[r²SCAN+rVV10] Rb₂CmCl₅ [Pnma, #62]: volume = 29 Å^3/atom
[r²SCAN+rVV10] C₁₂H₆O₄S₂ [P2₁/c, #14]: volume = 11 Å^3/atom; vs measured: volume 11.24 Å³/atom (293 K, diffraction)
[r2SCAN] Li₂Na₂O₆TeZn [C2, #5]: volume = 10 Å^3/atom
[r2SCAN] In₂La₃ [Immm, #71]: volume = 32 Å^3/atom
[r2SCAN] MgP8N14 [Cmcm]: volume = 11 Å^3/atom
[r2SCAN] K2(H6TeO6)(NO3)2·2H2O [P21/c]: volume = 11 Å^3/atom; vs measured: volume 11.25 Å³/atom (diffraction)
[r2SCAN] quaternary Heusler CoFeGeMn: volume = 12 Å^3/atom
[r2SCAN] EuOF [P4/nmm]: volume = 14 Å^3/atom
[r2SCAN] Al₃Au₇Ca₂ [P2/m, #10]: volume = 20 Å^3/atom
[r²SCAN+U] ClCuDyO₆Te₂ [P2₁/c, #14]: volume = 17 Å^3/atom; vs measured: volume 16.48 Å³/atom (293 K, diffraction)
[r²SCAN+rVV10] AlKMgSb₂ [C2/m, #12]: volume = 31 Å^3/atom
[r2SCAN] AmCd₃P₃ [P6₃/mmc, #194]: volume = 23 Å^3/atom
[r²SCAN+rVV10] In₃Te₄ [P4̄3m, #215]: volume = 37 Å^3/atom
[r2SCAN] CsRb2NpF6 [C2/m]: volume = 24 Å^3/atom
[r²SCAN+rVV10] MoSe₄Te₂V₂ [P3m1, #156]: volume = 23 Å^3/atom
[r²SCAN+U] Mn₂O₄V [P1, #1]: volume = 11 Å^3/atom
[r2SCAN] InSTi₂ [R3m, #160]: volume = 18 Å^3/atom
[r²SCAN+rVV10] Pu₂Rb₂Se₆Ti [C2/m, #12]: volume = 31 Å^3/atom
[r²SCAN+rVV10] C₂₀H₂₈MgNa₂O₂₆ [C2/m, #12]: volume = 9 Å^3/atom
[r2SCAN] KNa2HgF6 [R3]: volume = 16 Å^3/atom
[r2SCAN] AuSc₂Zn [P4/mmm, #123]: volume = 19 Å^3/atom
[r2SCAN] GaMo₅Ta₆ [Immm, #71]: volume = 17 Å^3/atom
[r2SCAN] PtCu4Zn4 [I4/mmm]: volume = 13 Å^3/atom
[r2SCAN] B₇CoTa₃ [Cmcm, #63]: volume = 9 Å^3/atom
[r²SCAN+U] Fe₂Na₃O₆Pd [C2/m, #12]: volume = 11 Å^3/atom
[r²SCAN+rVV10] CeK₂S₄Tl [P2/m, #10]: volume = 27 Å^3/atom
[r2SCAN] N₁₂P₆SZn₄ [I4̄3m, #217]: volume = 12 Å^3/atom
[r2SCAN] Al₂CaO₈Si₂ [P3̄c1, #165]: volume = 13 Å^3/atom; vs measured: Al2CaO8Si2 (P-1): volume 12.85 Å³/atom (diffraction)
[r²SCAN+rVV10] C₁₄H₁₄ClNO₆ [P1̄, #2]: volume = 9 Å^3/atom
[r2SCAN] La₂P₃Pt₄ [I4̄m2, #119]: volume = 19 Å^3/atom
[r2SCAN] Mn₃Pd₁₂Si [P4/mmm, #123]: volume = 15 Å^3/atom
[r²SCAN+rVV10] Li3Tl2Br5 [C2/m]: volume = 27 Å^3/atom